Computed values

With HSE06 hybrid DFT, we obtain for monoclinic In4La3Ge2 (#12) a V/N of 27.6 Å^3/atom.
Calculations on tetragonal Sn3Np (#123) with MS1 yield a V/N of 23.7 Å^3/atom. In the lab, Sn3Np (Pm-3m) shows a volume of 24.77 Å³/atom (diffraction).